Calculated properties

magnesium boron nitride (space group P4/mmm), +1.5% biaxial strain parallel to (100), zero out-of-plane strain by DFT (r2SCAN) → lowest optical phonon at the zone centre (negative if imaginary) 150.4 cm⁻¹
zirconium titanate (space group P-42₁m), -1% [001] uniaxial strain by hybrid DFT (HSE06) → calculated band gap 3.93 eV; vs measured: unstrained ZrTiO4 (alloy, Pbcn): band gap = 3.65 eV (diffuse reflectance at room temperature)
CdSbSe₂I (space group C2/m) by hybrid DFT (HSE06) → calculated smallest direct gap 1.793 eV
Zn₇S₅Se₂ (space group C2/m) by DFT (r2SCAN) → density of states within about 0.4 eV of the Fermi level 0.112 states/eV per atom
Al₅Ga₃P₄As₄ (space group Cm) by DFT (r2SCAN) → volume 22.1 Å³/atom
Mg₂Hg₄SSe₅ (space group P3m1), -3% biaxial strain parallel to (0001), zero out-of-plane strain by DFT (r2SCAN) → energy relative to the unstrained cell 19.32 meV/atom, mean in-plane stress, positive in tension -3.874 GPa
BaSrZrS₄ (space group P2₁/m) by DFT-PBEsol → energy of formation -1.85 eV/atom
Mn₃Pt (space group P-4m2), +1.6% [100] uniaxial strain by DFT-PBEsol → lattice constant c 3.742 Å, density 11.79 g/cm³, mean distance to the nearest neighbour 2.561 Å, shortest distance from Pt to its first shell of neighbours 2.564 Å, longest distance from Pt to its first shell of neighbours 2.695 Å, mean transverse strain -0.442 %
Cu₃Pd₃In₂SnSb (space group Pm), under biaxial strain of +0.5% in the (001) plane by SevenNet-0 (machine-learned potential) → energy relative to the unstrained cell 0.288 meV/atom, mean in-plane stress, positive in tension 0.500 GPa
CoPt₃Ni₂V₃ (space group Imm2) by DFT (r2SCAN) → volume 13.5 Å³/atom
Ba2N6BrF (space group Pm) by hybrid DFT (HSE06) → density 3.855 g/cm³, mean distance to the nearest neighbour 1.799 Å, lattice constant a 5.803 Å, lattice constant b 4.273 Å, lattice constant c 7.955 Å, β of the conventional cell 92.26 °
CuHg₂GaS₄ (space group Ama2) by DFT-PBEsol → energy relative to the I-4 order 14.42 meV/atom